First-principles data

DFT-r2SCAN predicts that chalcopyrite Ga0.5Al0.5P (+3% biaxial strain in the (001) plane) has an elastic strain energy of 15.41 meV per atom and an average in-plane stress (tensile positive) of 3.960 GPa.

DFT-PBEsol predicts that intermetallic SrCu2In5 (space group C2/m) has a frequency of the lowest Γ-point optical mode (negative values denote imaginary frequencies) of 41.36 cm^-1.

DFT-HSE06 gives aluminum gallium boride (Al2GaB6) (space group R-3m) a mean density of states in a window of roughly ±0.2 eV centred on E_F of 0.111 states/eV per atom.

DFT-r2SCAN predicts that rubidium potassium sodium sulfide (RbK3Na4S4) (space group I4mm) has an atomic volume of 26.3 Å³/atom.

DFT-PBEsol gives intermetallic ZrAuAl (space group F-43m) (remark: without LO-TO splitting) a highest phonon wavenumber at q = 0 (without LO–TO splitting) of 257 cm^-1.

HSE12s predicts that rhenium aluminum boride (ReAlB4) (space group P6/mmm) has a computed energy band gap of 0.00 eV.

r2SCAN0 gives GaInPSb (space group Pmm2) a computed energy band gap of 1.34 eV.

HSE06+BSE predicts that Al2GeO5 (space group Cmcm) has a BSE refractive index at 589 nm of 1.857.

DFT-r2SCAN predicts that BaCaGeBi (space group Pmmm) has an atomic volume of 31.7 Å³/atom.

DFT-HSE06 predicts that Sr4GeTeI2 (space group P2/m) (-1.5% uniaxial strain along [100]) has a computed energy band gap of 0.74 eV.

DD-RSH-CAM gives Au2SiS3 (space group Cmc21) a computed minimum direct energy gap of 3.275 eV.

DFT-PBEsol predicts that Ba2MgS2Br2 (space group I4/mmm) has a total (electronic + ionic) dielectric constant of 14.4.

r2SCAN+D3(BJ) predicts that NbSnS2Se2 (space group P-3m1) (+2.4% biaxial strain in the (0001) plane) has a computed energy band gap of 0.00 eV.

SevenNet-l3i5 (machine-learned potential) predicts that Ti3Ir2AgGaAl2 (space group Amm2) (remark: without LO-TO splitting) has a highest phonon wavenumber at q = 0 (without LO–TO splitting) of 328 cm^-1.

As measured, BPO4 (I-4) at ambient pressure has a volume of 10.38 Å³/atom (diffraction). DFT-PBEsol predicts that cristobalite-type BPO4 (space group I-4) (at 4 GPa) has an atomic volume of 10.0 Å³/atom.

DFT-r2SCAN predicts that MgBaOS (space group P63mc) (on the lattice of BaCdOS) has a frequency of the lowest Γ-point optical mode (negative values denote imaginary frequencies) of 45.39 cm^-1, an average high-frequency dielectric constant of 3.724, a n_∞ (orientational average) of 1.930 and a n_e − n_o of -0.083.

MS2 predicts that Cd2Sn2As2PSb (space group C2) (remark: doubtful: it includes the strain energy of another functional's geometry) has an E_f of -0.06 eV atom⁻¹.

r2SCAN+D3(BJ) gives zirconium selenide (ZrSe5) (space group Cmcm) (-1.6% uniaxial strain along [001]) (remark: without LO-TO splitting) a highest phonon wavenumber at q = 0 (without LO–TO splitting) of 308 cm^-1.

Measurements on SrO (Fm-3m) find a density of 5.009 g/cm³ (298 K). DFT-r2SCAN gives strontium oxide (SrO) (space group P63/mmc) (started as wurtzite) a ρ_calc of 4.210 g cm⁻³, a mean nearest-neighbor separation of 2.471 angstrom, an a of 4.280 angstrom, a lattice constant c of 5.153 angstrom and a minimum Sr–neighbor distance d_min of 2.471 angstrom.

DFT-r2SCAN gives ZrGaCN (space group R3m) an E_f of -0.50 eV atom⁻¹.

WC gives magnesium hafnium nitride (MgHfN2) (space group I41/amd) (+3.6% uniaxial strain along [100]) a computed energy band gap of 0.61 eV.

DFT-PBEsol gives ordered CdSe0.2Te0.8 (space group R3m) (-3% biaxial strain in the (0001) plane) an elastic strain energy of 14.10 meV per atom and an average in-plane stress (tensile positive) of -2.325 GPa.

PET-MAD-S 1.6 (machine-learned potential) predicts that PbRaSeO6 (space group P312) (remark: without LO-TO splitting) has a highest phonon wavenumber at q = 0 (without LO–TO splitting) of 639 cm^-1.

HISS+SOC gives silver gold tin antimonide (Ag2Au2SnSb) (space group P4mm) an atomic volume of 20.3 Å³/atom.

DFT-PBEsol predicts that AgCsSiF6 (space group P312) (remark: without LO-TO splitting) has a highest phonon wavenumber at q = 0 (without LO–TO splitting) of 688 cm^-1.

M08-SO gives Al2BP2As (space group I-4m2) (-1% uniaxial strain along [100]) a computed energy band gap of 3.60 eV.

DD-RSH-CAM predicts that Ge3O4 (space group P21/c) (+0.75% uniaxial strain along [001]) has a computed energy band gap of 3.75 eV.

MS-PBEl predicts that TiV2SiC4 (space group P3m1) (+2.25% uniaxial strain along [0001]) has an atomic volume of 11.8 Å³/atom.

PBEsol+D3 predicts that BaSe2S (space group P-421m) (-3% uniaxial strain along [100]) (remark: without LO-TO splitting) has a highest phonon wavenumber at q = 0 (without LO–TO splitting) of 361 cm^-1.

PET-MAD-S 1.6 (machine-learned potential) gives sodium indium bismuth iodide (NaIn2BiI6) (space group R3) a G_Hill of 2.89 GPa, an E_VRH of 8.07 GPa, an elastic constant C11 of 17.33 GPa, an elastic constant C12 of 13.41 GPa, an elastic constant C13 of 10.48 GPa and an elastic constant C33 of 13.71 GPa.

AM05 gives molybdenum tantalum vanadium carbide (Mo2TaVC2) (space group Cm) a computed energy band gap of 0.00 eV.

DFT-r2SCAN predicts that Pd2La2PNO2 (space group P4mm) (remark: doubtful: this method may have relaxed the cell to another structure than the given one) has a mean density of states in a window of roughly ±0.2 eV centred on E_F of 0.174 states/eV per atom.